Simulation summary

formula  symmetry  case  method  result  measured
Sn5GaCo3  C2/m, No. 12  -  r2SCAN meta-GGA  volume per atom 20.6 Å³/atom  -
AlIrLa  Pnma, No. 62  -  r2SCAN meta-GGA  elastic shear modulus 42.1 GPa; E 110 GPa; Poisson ratio 0.31; density 9.46 g cm⁻³; bulk modulus B 93.8 GPa; universal anisotropy index A^U 0.30  -
Y2In3PuTe6  C2/m  -  r2SCAN+rVV10 shifted to the HSE06 gap  refractive index for 589 nm light polarised parallel to the b-axis 3.69; principal refractive index at 589 nm (7° from a) 3.66; refractive index at 589 nm nearly normal to the ab plane 3.94  -
RbCsH2  P4/mmm, No. 123  -  r2SCAN+rVV10 shifted to the HSE06 gap  threshold energy for direct absorption of 1 per micrometer 3.23 eV; theoretical absorption edge offset above E_g 0.18 eV; threshold energy for direct absorption of 10 per micrometer 4.03 eV; absorption coefficient at 589 nm from direct transitions 0.00 per μm; theoretical maximum power conversion efficiency of a 0.5 μm thick solar cell from direct absorption 2.9 %  -
CoLa3Ca  C2/m, No. 12  -  r2SCAN meta-GGA  E_f 0.04 eV atom⁻¹  -
C4H6HgN8S2  P21/c  -  r2SCAN+rVV10  mercury 5d occupation number per atom 9.9; occupied Hg 5d band center relative to the valence band maximum -5.88 eV; carbon 2p occupation number per atom 2.7; occupied C 2p band center relative to the valence band maximum -5.90 eV; nitrogen 2p occupation number per atom 3.1; occupied N 2p band center relative to the valence band maximum -4.87 eV  -
ZnFe  Pmma, No. 51  -  r2SCAN meta-GGA  theoretical electronic band gap 0.00 eV  -
NiRuIr2  Pmmm  -  r2SCAN meta-GGA  magnitude of the spin contribution to the nickel magnetic moment in the presence of SOC 0.00 μB  -
In2Li2SiSe6  Cc, No. 9  -  HSE06 hybrid DFT  theoretical electronic band gap 2.46 eV  band gap 2.54 eV (powder)
Mg2K2Se2S  C2/m, No. 12  -  r2SCAN+rVV10  conduction-band effective mass at 27° from the normal to the (001) plane 0.32 m_0; effective electron mass m*_e (⊥ to that direction) 0.28 m_0  -
VMg2K3F9  P-3m1, No. 164  -  r2SCAN+U  electric field gradient V_zz at Mg 0.039 ×10²¹ V/m²; η_Q(Mg) 0.00; magnitude of the Mg quadrupole coupling constant 0.186 MHz; highest nuclear quadrupole resonance frequency of magnesium 0.056 MHz; electric field gradient V_zz at V -0.118 ×10²¹ V/m²; η_Q(V) 0.00  -
Ca3AgGa2  Cmmm  -  r2SCAN meta-GGA  3d-projected local density of states at the Fermi level per eV per calcium atom 0.41; 4d-projected local density of states at the Fermi level per eV per silver atom 0.029; 4s-projected local density of states at the Fermi level per eV per gallium atom 0.036; 4p-projected local density of states at the Fermi level per eV per gallium atom 0.62  -
Al4AuBa2Ge3  P-4m2, No. 115  -  r2SCAN meta-GGA  E_f -0.45 eV atom⁻¹  -
V6FeSb3O24  R3, No. 146  -  HSE06 hybrid DFT  theoretical electronic band gap 3.73 eV  -
AlIrTi6  Amm2, No. 38  193Ir Mössbauer parameters  r2SCAN meta-GGA  Ir isomer shift relative to Ir metal 1.71 mm/s  -
TiPtBa2O6  Fm-3m, No. 225  -  r2SCAN meta-GGA  electric field gradient V_zz at Ba 0.00 ×10²¹ V/m²; electric field gradient V_zz at Pt 0.00 ×10²¹ V/m²; electric field gradient V_zz at Ti 0.00 ×10²¹ V/m²; electric field gradient V_zz at O 13.2 ×10²¹ V/m²; η_Q(O) 0.00; magnitude of the O quadrupole coupling constant 8.17 MHz  -
In6AgLa  P4/mmm, No. 123  -  r2SCAN meta-GGA  lanthanum 5d occupation number per atom 1.9; La 5d-band center vs. E_F (occupied states) -2.11 eV; lanthanum 4f occupation number per atom 0.2; La 4f-band center vs. E_F (occupied states) -1.01 eV; silver 4d occupation number per atom 9.7; Ag 4d-band center vs. E_F (occupied states) -5.61 eV  -
Cs3VO8C  Cm, No. 8  -  r2SCAN meta-GGA  effective mass of electrons 9.70 m_0  -
In2Ir2Ba  I4/mmm, No. 139  -  r2SCAN meta-GGA  imaginary part of the interband dielectric function at 0.5 eV 54; imaginary part of the interband dielectric function at 0.75 eV 23; imaginary part of the interband dielectric function at 1 eV 13; imaginary part of the interband dielectric function at 1.25 eV 17; imaginary part of the interband dielectric function at 1.5 eV 18; imaginary part of the interband dielectric function at 2 eV 20  -
InPo  P6_3/mmc, No. 194  -  HSE06 hybrid DFT  theoretical minimum direct band gap 0.12 eV; theoretical fundamental gap including spin–orbit effects 0.06 eV; theoretical smallest same-k valence-to-conduction gap with SOC 0.16 eV  -
MnAu7  Fm-3m  -  r2SCAN meta-GGA  electric field gradient V_zz at Mn -0.13 ×10²¹ V/m²; η_Q(Mn) 0.00; magnitude of the Mn quadrupole coupling constant 1.00 MHz; highest nuclear quadrupole resonance frequency of manganese 0.301 MHz  -
Mg2Si2AsP3  C2  -  r2SCAN meta-GGA  E above hull 3 meV atom⁻¹; atomisation energy per atom 3.72 eV atom⁻¹; density 2.64 g cm⁻³  -
SnZrMg  P4/nmm, No. 129  -  r2SCAN meta-GGA  average Bader charge of Mg 1.47 e; average Bader charge of Zr 1.09 e; average Bader charge of Sn -2.56 e  -
PtNi3CaB  P6/mmm, No. 191  -  r2SCAN meta-GGA  ρλ product along the least favorable axis 22.7 ×10⁻¹⁶ Ω m²  -